Within mBEEF, Ba2Ag4InSi3 (barium silver indium silicide) [P-4m2] is found to have a V/N of 23.0 A^3/atom.
Within PBEsol, TlFeF6 (thallium iron fluoride) [R-3] is found to have a V/N of 14.2 A^3/atom.
Within HSE06, the Ag-Ni-Au compound Ag2NiAu [P4/mmm] (at 3 GPa) is found to have a V/N of 15.4 A^3/atom.
Within r2SCAN, the Pt-Cu-Al compound PtCu6Al7 [P2/m] is found to have a V/N of 13.2 A^3/atom.
Within PET-OMat-S (machine-learned potential), Hg2PbSSe2 [P3m1] is found to have a V/N of 25.3 A^3/atom.
TaP [Cmcm] (-2% biaxial strain in the (001) plane) was studied in LDA, where its V/N equals 14.2 A^3/atom.
Within r2SCAN, CdGeO3 [R-3c] is found to have a V/N of 10.4 A^3/atom. In the lab, CdGeO3 (C2/c) shows a volume of 12.98 Å³/atom (diffraction).
CSi5 [C222] (+1.5% biaxial strain in the (010) plane) was studied in Tersoff (force field), where its V/N equals 16.2 A^3/atom.